Computed values

Compound	Space group	Case	Theory	Result	measured
CaNiSi2	Cmcm	-	DFT (r2SCAN)	mass density 3.86 g/cc; E_hull (compound itself excluded from the hull) -12 meV atom⁻¹; cohesive energy (E_coh) 4.63 eV/atom; D(EF) 0.39 per eV per atom	-
Na4AuPb	#69	-	DFT (r2SCAN)	mass density 5.26 g/cc; E_hull (compound itself excluded from the hull) 6 meV atom⁻¹; cohesive energy (E_coh) 2.03 eV/atom; D(EF) 0.37 per eV per atom	-
ZnBe2S3	#31	-	DFT (r2SCAN)	mass density 3.10 g/cc; E_hull (compound itself excluded from the hull) 28 meV atom⁻¹; cohesive energy (E_coh) 4.10 eV/atom	-
MgP2O6	#5	-	DFT (r2SCAN)	high-frequency relative permittivity 2.29; min. optical phonon freq. (Γ point) 86 cm^-1; wavenumber of the highest vibrational mode at the Brillouin zone center with TO–LO splitting 1371 cm^-1	-
Sb2(AsO4)(PO4)	#6	-	DFT (r2SCAN)	mass density 4.51 g/cc; E_hull (compound itself excluded from the hull) 17 meV atom⁻¹; cohesive energy (E_coh) 4.53 eV/atom	-
LiInS2	#65	-	DFT-PBEsol	computed smallest direct gap 1.83 eV	LiInS2 (orthorhombic wurtzite-type (beta-NaFeO2 type), Pna21): band gap 3.57 eV (single crystal, 300 K, optical absorption edge)
LaAcAl2O6	#123	at: M	r2SCAN, harmonic	lowest zone-centre optical mode frequency calculated with r2SCAN (negative if imaginary) 91 cm^-1; r2SCAN wavenumber of the highest optical mode at Γ excluding the non-analytical term 692 cm^-1; softest cell-doubling zone-boundary phonon in r2SCAN (imaginary frequencies given as negative) 58 cm^-1; frequency of the most unstable phonon mode from r2SCAN (negative, or 0 if all modes are stable) 0 cm^-1; ω_max (r2SCAN) 766 cm^-1; first moment of the normalized r2SCAN phonon density of states 366 cm^-1	-
AuSiP	#186	-	optB86b-vdW	computed E_gap 0.8 eV	-